When CoPdB in Ima2 (on the lattice of CoNiB) is calculated with AM05, the density of states within about 0.2 eV of the Fermi level is 0.750 states/eV per atom.
When Hf3ScSi8Ti4 in #6 (+2.4% (001) biaxial strain, out-of-plane dimension fixed) is calculated with PET-OMat-S (machine-learned potential), the energy relative to the unstrained cell is 18.52 meV/atom and the mean in-plane stress, positive in tension is 7.200 GPa.
When Nb2WMoSe8 in Imm2 (+2% biaxial strain in the (010) plane) is calculated with PBE+D3(BJ), the lattice constant a is 3.416 Å, the lattice constant b is 25.07 Å, the lattice constant c is 5.918 Å, the density is 7.193 g/cm³, the mean distance to the nearest neighbour is 2.575 Å and the shortest distance from W to its first shell of neighbours is 2.553 Å.
When Cu2Ni in #139 (+1.6% (001) biaxial strain, out-of-plane dimension fixed) is calculated with MEAM (force field), the energy relative to the unstrained cell is 5.845 meV/atom and the mean in-plane stress, positive in tension is 4.892 GPa.
We ran DFT (PBEsol) on As5Ga7P2 in #160 and found that its energy of formation is -0.34 eV per atom.
When Ni8GeSi7 in Cm is calculated with PET-OMAD-S (machine-learned potential), the volume is 12.0 Å³ per atom.
We ran DFT (r2SCAN) on ordered In0.625Al0.25Ga0.125Te in #5 and found that its energy of formation is -0.41 eV per atom.
When a freestanding sheet of GeSe (+1.5% uniaxial strain along the shortest lattice vector) is calculated with HSE06@PBE, the calculated smallest direct gap is 1.270 eV.
We ran MACE-MPA-0 (machine-learned potential) on AlCoZn in #216 (remark: without LO-TO splitting) and found that its top optical phonon is 268 cm⁻¹.
Measurements on unstrained GeO4Th (I41/amd) find a refractive index of 1.954 (at 589 nm, along c, polarizing microscope). When GeO4Th in #88 (biaxial ε∥ = +1.5%, (001) plane) is calculated with r2SCAN+D3(BJ), the lowest optical phonon at the zone centre (negative if imaginary) is 113.4 cm⁻¹, the mean electronic relative permittivity is 4.128, the long-wavelength refractive index (mean over directions) is 2.032 and the birefringence (extraordinary less ordinary index) is -0.009.
We ran DFT (PBE) on BGe2Nb in #160 and found that its calculated band gap is 0.00 eV.
When ordered PbZr0.5Ti0.5O3 in #25 is calculated with DFT (LDA), the energy of formation is -2.65 eV per atom.